Q: What does HSE06 give for monoclinic LiNa2Si3 (space group C2/c)?
A: The calculated smallest direct gap is 1.34 eV.

Task: estimate the r²SCANh result for SrAl13Bi3Sb10Te (space group P3m1).
Answer: calculated smallest direct gap 1.35 eV, mass density 4.70 g/cm3 and ΔE vs. competing phases 34 meV per atom

Q: What does HSE06 give for Mg4Te3Br2 (space group I-4m2)?
A: The calculated smallest direct gap is 3.33 eV.

Q: What does HSE06 give for cubic SnTe3O8 (space group Ia-3)?
A: The calculated smallest direct gap is 4.65 eV, the mass density is 5.75 g/cm3 and the ΔE vs. competing phases is -4 meV per atom.
When SnTe3O8 (Ia-3) is measured, the density is 6.04 g/cm³ (cubic, calculated from lattice parameter, X-ray density).

Q: What does PBEsol give for cubic SiO2 (space group Ia-3d)?
A: The calculated smallest direct gap is 5.73 eV.
Experiment gives SiO2 (P42/mnm) an optical gap of 8.75 eV (single crystal, 290 K, optical absorption threshold).

Q: What does HSE06 give for monoclinic ZnCd2HgSb4 (space group Pc)?
A: The calculated smallest direct gap is 0.50 eV.

Q: What does HSE06 give for NH4H2PO4 (space group P212121)?
A: The calculated smallest direct gap is 7.27 eV.
Measurements on NH4H2PO4 (I-42d) find an optical gap of 6.8 eV (approximate one-photon absorption edge).

Task: estimate the HSE06 result for tetragonal BiAu2Sr4Sb (space group P4/mmm).
Answer: calculated smallest direct gap 0.68 eV

Task: estimate the HSE06 result for orthorhombic In2Zn4As3I5 (space group Cmm2).
Answer: calculated smallest direct gap 1.84 eV

Q: What does HSE06 give for LiAlO2 (space group Ia-3d)?
A: The calculated smallest direct gap is 6.08 eV.

Q: What does HSE06 give for tetragonal InLi3P2 (space group P42/nmc)?
A: The calculated smallest direct gap is 1.83 eV, the calculated band-gap energy (incl. SOC) is 1.81 eV, the mass density is 3.06 g/cm3 and the ΔE vs. competing phases is -47 meV per atom.
In the lab, InLi3P2 (I41/acd) shows a band gap of 1.99 eV (powder, UV-Vis reflectance).

Q: What does HSE06 give for phenakite-type BeP2N4?
A: The calculated smallest direct gap is 5.88 eV.

Task: estimate the HSE06 result for tetragonal Au4MgCaO8 (space group I-4).
Answer: calculated smallest direct gap 3.13 eV

Q: What does HSE06 give for rhombohedral WO3 (space group R3c)?
A: The calculated smallest direct gap is 3.53 eV.
In experiments on WO3 (P21/c), the smallest direct gap is 3.5 eV (direct optical gap, photoelectrochemical).

Q: What does HSE06 give for tetragonal Cu2S (space group P43212)?
A: The calculated smallest direct gap is 1.89 eV.
Experiment gives Cu2S (γ) a smallest direct gap of 1.83 eV (film, 300 K, transmission and reflection).

Q: What does HSE06 give for orthorhombic CrScMgS4 (space group Imma)?
A: The calculated smallest direct gap is 2.67 eV.

Task: estimate the HSE06 result for monoclinic BeB2S4 (space group Pc).
Answer: calculated smallest direct gap 3.72 eV

Q: What does r²SCAN+rVV10 give for tetragonal Ga2HgSiAs4 (space group I-42m)?
A: The calculated smallest direct gap is 0.60 eV.

Task: estimate the HSE06 result for CuAsTe (space group C2/c).
Answer: calculated smallest direct gap 0.65 eV

Task: estimate the HSE06 result for monoclinic Ag2Tl2TeS (space group P21/m).
Answer: calculated smallest direct gap 1.23 eV

Task: estimate the r²SCANh result for tetragonal Ga2PdTe4 (space group I4/m).
Answer: calculated smallest direct gap 1.87 eV, mass density 5.99 g/cm3 and ΔE vs. competing phases 9 meV per atom

Task: estimate the HSE06 result for trigonal CdTl2O2 (space group P-3m1).
Answer: calculated smallest direct gap 2.00 eV

Task: estimate the HSE06 result for PtI2 (space group Cmce).
Answer: calculated smallest direct gap 0.49 eV and calculated band-gap energy (incl. SOC) 0.43 eV

Task: estimate the HSEsol result for IrAlSi6 (space group R-3).
Answer: calculated smallest direct gap 1.41 eV, mass density 5.07 g/cm3 and ΔE vs. competing phases 54 meV per atom